Calculated properties

Ba2LaCu2TaO8 (P4/mmm, no. 123) | r2SCAN | calculated minimum vertical gap between the valence and conduction bands: 0.88 eV
BiCdSe2I (C2/m, no. 12) | HSE06 | calculated minimum vertical gap between the valence and conduction bands: 2.07 eV
AuI2 (C2/m, no. 12) | r2SCAN+D4 | calculated minimum vertical gap between the valence and conduction bands: 1.34 eV
alpha-BiI (C2/m) | HSE06+D3 | calculated minimum vertical gap between the valence and conduction bands: 1.08 eV | ρ_calc: 7.43 g/cc | decomposition energy (negative if stable): 20 meV atom⁻¹ [experiment: band gap = 0.17 eV (roughly, a direct gap, at 80 K, by angle-resolved photoemission, on a single crystal)]
cubic manganese hexafluorozirconate (Fm-3m, no. 225) | r2SCAN+U | calculated minimum vertical gap between the valence and conduction bands: 4.75 eV
Sr3Al2P4 (C2/c, no. 15) | HSE06 | calculated minimum vertical gap between the valence and conduction bands: 1.95 eV
lithium orthothiophosphate (Pmn2_1, no. 31) | HSE06 | calculated minimum vertical gap between the valence and conduction bands: 3.95 eV | ρ_calc: 1.90 g/cc | decomposition energy (negative if stable): 12 meV atom⁻¹
ordered Cs0.2Rb0.4K0.4Br (C2/m, no. 12) | r2SCAN | calculated minimum vertical gap between the valence and conduction bands: 4.56 eV